Calculated properties

## SrBi2O6 (space group P-31m), at 7.5 GPa
r²SCAN results
atomic volume: 14.8 Å3/atom
observed: SrBi2O6 (P-31m) at ambient pressure: volume = 15.77 Å³/atom (diffraction)

## Mg2Zn5STe6 (space group Cm)
PET-MAD-S 1.6 (machine-learned potential) results
atomic volume: 28.4 Å3/atom

## titanium niobium ruthenium nitride Ti2NbRuN4 (space group P-6m2)
HSE06 results
atomic volume: 9.9 Å3/atom

## InGa5Te3Se3 (space group Cm)
rev-vdW-DF2 results
average electron effective mass: 0.14 m₀

## CdHgZn4Se6 (space group P3m1)
LAK results
calculated lowest direct band-gap energy E_dir: 0.966 eV

## CsRbV2N4 (space group F-43m), -1.2% biaxial strain in the (001) plane
GGA-PBEsol results
atomic volume: 17.4 Å3/atom

## ZrMn4In intermetallic (space group F-43m), up-up-down-down magnetic structure
LDA results
remark: doubtful
atomic volume: 13.1 Å3/atom

## CeY2In3 (space group P4/mmm)
PET-OMat-S (machine-learned potential) results
elastic constant C44: 47.12 GPa
ν (Hill average): 0.255
longitudinal sound speed in the polycrystalline material: 3.640 km/s
aggregate shear-wave velocity V_S: 2.087 km/s
Debye temperature derived from elastic moduli: 230.4 K

## Cr3Pt intermetallic (space group Pm-3m)
WC results
DOS near E_F (about ±0.2 eV): 1.188 states/eV per atom
Fermi velocity averaged over the Fermi surface: 3.923 10⁵ m/s

## BaCdAsF (space group P4/nmm), keeping the BaCdSbF lattice
GGA-PBEsol results
wavenumber of the lowest-lying optical phonon at the Brillouin zone centre (negative if imaginary): 39.32 cm-1

## K2BaPtO4 (space group I-4m2), +2% biaxial strain in the (001) plane, other dimensions held
r²SCAN results
DOS near E_F (about ±0.2 eV): 1.429 states/eV per atom
ΔE vs. the undeformed cell: 8.070 meV per atom
mean in-plane stress σ_∥ (positive = tensile): 3.603 GPa

## indium telluride In3Te4 (space group R-3m), -3% [0001] uniaxial strain
rVV10 results
atomic volume: 32.0 Å3/atom

## ordered Zn0.4Hg0.6Te (space group I-4m2)
Stillinger-Weber (force field) results
shear modulus (VRH average): 16.18 GPa
Young's modulus (Voigt–Reuss–Hill average): 43.46 GPa
elastic constant C11: 73.96 GPa
elastic constant C12: 30.03 GPa
elastic constant C13: 36.69 GPa
elastic constant C33: 61.96 GPa

## UPt2Sn intermetallic (space group P63/mmc), ε_biax = +2.4% in the (0001) plane
WC results
magnetization M: 0.33 μB per atom

## Ti2Co4GeAl (space group P4/mmm)
GGA-PBEsol results
DOS near E_F (about ±0.2 eV): 0.683 states/eV per atom
spin polarization near E_F: 21.67 %
highest spin magnetic moment among all atomic sites: 0.547 Bohr magnetons

## Li5SbO4 (space group C2/m)
TPSS results
remark: doubtful: it includes the strain energy of another functional's geometry
ΔH_f: -1.65 eV/atom

## Co5PdFe2 intermetallic (space group R3m)
r²SCAN results
atomic volume: 11.8 Å3/atom

## BaPdBi2 intermetallic (space group Cmcm)
PET-OMat-S (machine-learned potential) results
ΔH_f: -0.64 eV/atom

## TaSn3S2Se6 (space group P3m1)
revTPSS results
remark: doubtful: it includes the strain energy of another functional's geometry
ΔH_f: -0.51 eV/atom

## cesium copper iridium chloride Cs2CuIrCl6 (space group Fm-3m)
GGA-PBEsol results
remark: doubtful: the gap is so narrow that the bands may be inverted
average electron effective mass: 0.37 m₀

## TiMnIr intermetallic (space group Imma)
PET-OMat-S (machine-learned potential) results
wavenumber of the lowest-lying optical phonon at the Brillouin zone centre (negative if imaginary): 25.11 cm-1

## sodium mercury gallium oxide NaHg2GaO4 (space group I-42m)
GGA-PBEsol results
ΔH_f: -1.07 eV/atom

## WO3 (space group R-3c), on the lattice of TeO3
GGA-PBEsol results
shear modulus (VRH average): 84.84 GPa
Young's modulus (Voigt–Reuss–Hill average): 186.9 GPa
elastic constant C11: 183.9 GPa
elastic constant C12: -49.26 GPa
elastic constant C13: 63.25 GPa
elastic constant C33: 279.9 GPa

## potassium strontium tantalum oxide K2SrTa2O7 (space group I4/mmm)
LDA results
ΔH_f: -3.08 eV/atom